Computed values

Crystal	Space group	Case	experiment	Functional	Remark	Result
InSbSeTe2	R3m, no. 160	As-for-Te substitution (AsTe) (6-fold site), 1/14 substitution	-	PBE+D3	doubtful: it includes the strain energy of another functional's geometry	ΔE_sub 1.02 eV
L10 PdNi	-	(1 1 0) surface plane, film thickness 7.5 Å	-	MEAM (force field)	-	γ_surf 1.72 J m-2
AlBN2	Pmc2_1, no. 26	-	-	DFT (PBEsol)	-	calculated lowest direct band-gap energy E_dir 4.541 eV
SiGe	Ama2, no. 40	-	-	PET-MAD-S 1.6 (machine-learned potential)	-	enthalpy of formation 0.00 eV per atom
hexagonal cadmium telluride	-	(10-10) surface plane, film thickness 11.9 Å	CdTe (F-43m): electron affinity = 4.28 eV	DFT (PBEsol)	-	EA 4.04 eV
rhombohedral bismuth	-	(10-11) surface plane, film thickness 11.3 Å	-	DFT (PBE)	doubtful	DOS within ~0.2 eV of E_F 0.190 states/eV per atom
Pt2GeSi	Pm, no. 6	-	-	DFT (PBE)	-	DOS within ~0.4 eV of E_F 0.272 states/eV per atom
LaY2AlO6	Cmc2_1, no. 36	-	-	RPBE	doubtful: it includes the strain energy of another functional's geometry	enthalpy of formation -3.30 eV per atom
ZnCd3Te2Se2	Cmm2, no. 35	-	-	hybrid DFT (HSE06)	-	calculated bandgap energy 1.58 eV
tantala	Pmmn, no. 59	(0 1 0) surface plane, film thickness 19.7 Å	Ta2O5 (phase not stated): electron affinity = 3.3 eV	DFT (PBEsol)	-	EA 4.86 eV
PbMg5TeSSe4	Cm, no. 8	-	-	DFT (PBEsol)	-	directionally averaged hole effective mass (harmonic mean) 0.953 m₀
NiAgCu2	P4mm, no. 99	-	-	MACE-MPA-0 (machine-learned potential)	-	VRH shear modulus G 45.47 GPa; polycrystalline Young's modulus (Hill) 121.6 GPa; c11 194.2 GPa; c12 66.42 GPa; c13 113.8 GPa; c33 147.4 GPa